First-principles data

## alpha-cristobalite SiO2 in P41212, at 4 GPa
HSE06@PBE results
calculated smallest direct gap: 7.753 eV
experiment: SiO2 (P42/mnm) at ambient pressure: optical gap 8.75 eV (single crystal, 290 K, optical absorption threshold)

## SrAl2HfO6 in R32, rhombohedral, pressure: 8 GPa
HSE06@PBE results
calculated smallest direct gap: 5.779 eV

## In3V3N8 in Pm, +2.4% biaxial strain in the (001) plane
LDA results
calculated smallest direct gap: 1.175 eV

## Rb2AuCuO4 in Amm2, on the lattice of Cs2AuCuO4
mBJ results
calculated smallest direct gap: 2.172 eV